rhombohedral Li4TaBiNb2O12 (R3), uniaxially strained by +1.5% along [0001]
functional: PBE0@PBE
computed band gap: 4.21 eV

monoclinic PtPdSe4 (P2_1/c), +1% (001) biaxial strain
functional: rev-vdW-DF2
remark: doubtful: the gap is so narrow that the bands may be crossed or inverted
computed band gap: 0.05 eV

hexagonal SnO2 (P6_222)
functional: HSE06@PBE
computed band gap: 3.46 eV
observed: SnO2 (tetragonal, P42/mnm): band gap 3.54 eV (300 K)

tetragonal PbTiO3 (P4mm), uniaxially strained by +0.8% along [110]
functional: GW (G0W0 from LDA)
computed band gap: 3.16 eV

tetragonal MgLaYO4 (I4mm)
functional: TPSS
computed band gap: 2.82 eV

orthorhombic HfWSi4 (F222)
functional: DFT-PBEsol
computed band gap: 0.00 eV

orthorhombic RuCuGa4 (Pmmm)
functional: revPBE
computed band gap: 0.00 eV

monoclinic HfWTa2Si4 (Pm)
functional: DFT-PBEsol
computed band gap: 0.00 eV

tetragonal SrWO4 (I4_1/amd)
functional: DFT-PBE
computed band gap: 4.55 eV

rock-salt AgCl, +1% (001) biaxial strain
functional: HSE06@PBE
computed band gap: 2.27 eV
observed: unstrained AgCl (Fm-3m): band gap 3.3 eV (approximate)

tetragonal Pt5SbSi (P4/mmm)
functional: DFT-PBEsol
computed band gap: 0.00 eV

zinc-blende SnC
functional: DFT (LDA)
computed band gap: 0.92 eV

cubic CsSnCl3 (Pm-3m)
functional: DFT-HSE06
computed band gap: 1.36 eV
observed: band gap 2.83 eV (cubic perovskite, powder, 300 K, UV-visible diffuse reflectance)

hexagonal InAlS3 (P6_3/mmc)
functional: PBE0@PBE
computed band gap: 2.85 eV

Sn2Ge2STe3 (Cm), +2% biaxial strain in the (010) plane, other dimensions held
functional: DFT (LDA)
computed band gap: 0.45 eV

2H-SnS2 (P-3m1)
functional: DFT-HSE06
computed band gap: 2.05 eV
observed: band gap 2.1 eV (n-type)